Within SevenNet-l3i5 (machine-learned potential), InAl2P2As (P3m1, #156) is found to have a B0 of 62 GPa.
Within PBE+D3(BJ), ordered W0.5Mo0.5SSe (P3m1, #156) (-1.2% biaxial strain in the (0001) plane) is found to have a unit-cell parameter a of 3.175 Å, a c lattice constant of 12.50 Å, a density of 7.633 g cm⁻³, an average nearest-neighbor distance of 2.440 Å, a min. S–1NN distance of 2.397 Å and a distance from S to its farthest first-shell neighbor of 2.405 Å.
Within DFT (PBEsol), Ga3P2As (Imm2, #44) (remark: doubtful) is found to have an effective mass of electrons of 0.08 mₑ.
Within optB88-vdW, MoSSe (P-6m2, #187) is found to have a calculated electronic band gap of 0.54 eV. When MoSSe (P3m1) is measured, the band gap is 1.96 eV (film, 1 layer, 13 K, scanning tunnelling spectroscopy).
ScB7P8 (Pmm2, #25) was studied in TPSS, where its calculated electronic band gap equals 0.00 eV.
Ta3Mo (P4/mmm) (-2.25% biaxial strain in the (001) plane) was studied in PET-OMAD-S (machine-learned potential), where its lowest zone-center optical phonon frequency (negative if imaginary) equals 117.6 cm⁻¹.
Within DFT (LDA), FeSe (P4/nmm, #129) (remark: doubtful) is found to have a cell volume per atom of 17.0 A^3/atom. As measured, FeSe (P4/nmm) has a volume of 19.68 Å³/atom (293 K, diffraction).
Within AM05, TaRuCN (R3m, #160) (remark: doubtful: the gap is so narrow that the bands may be inverted) is found to have a directionally averaged hole effective mass (harmonic mean) of 0.071 mₑ.